Computed values

crystal & symmetry & system & functional & remark & net spin moment [μB per atom] & lab value \\
\hline
FePd & Pm-3m & at 3 GPa & DFT (PBEsol) & not the ground state & 1.69 & Fe0.5Pd0.5 (alloy, Fm-3m) at ambient pressure: saturation moment per atom 1.604 μB \\
tetragonal In$_2$Mn$_3$Re$_3$C$_2$ & P4mm, #99 & +1% isotropic strain within the (110) plane & DFT (LDA) & not the ground state & 0.54 & - \\
Cs2MnSe2 & Ibam & - & DFT (r2SCAN) & - & 1.00 & - \\
ScMn2Sb2 & P-3m1 & +2.4% biaxial strain in the (0001) plane & DFT (r2SCAN) & - & 0.00 & - \\
tetragonal VHfO$_4$ & I4$_1$md, #109 & - & PBEsol+U & - & 0.17 & - \\
Co2Pt3PdNi2 & Pmm2 & -1% biaxial strain in the (100) plane & DFT (PBE) & - & 0.85 & - \\
trigonal ReMo$_3$S$_5$Se$_3$ & P3m1, #156 & +1.6% isotropic strain within the (0001) plane & r²SCAN+rVV10 & - & 0.06 & - \\
Sr2GdRuO6 & P21/c & - & PBE+U & - & 0.00 & - \\
cubic perovskite SrCoO3 & Pm-3m & - & DFT (PBEsol) & doubtful & 0.49 & net moment 0.5 μB/atom (on a bulk sample) \\
cubic ZnCoFeSi & F$\bar{4}$3m, #216 & under an applied pressure of 9 GPa & SCAN & - & 0.98 & - \\
WFe & Cmmm & +2% uniaxial strain along [001], other dimensions held & revPBE & - & 0.00 & - \\
monoclinic ordered MnGa$_{0.6}$Al$_{0.4}$ & C2/m, #12 & FM state & DFT (PBEsol) & - & 1.22 & - \\